Calculations on tetragonal Zn2EuGe2 in I4/mmm, #139 with GGA-PBEsol yield a magnetic moment of 1.39 μB per atom. Experiment gives it a saturation moment per atom of 1.32 μB (powder, in a saturating field, 2 K, magnetization at 5.5 T).

With GGA-PBEsol, we obtain for orthorhombic AlNiO4 in Pmmm, #47 a DOS within ~0.4 eV of EF of 0.608 states/eV per atom, a degree of spin polarisation around EF of -47.60 % and a max. atomic spin moment ms of 0.295 μ_B.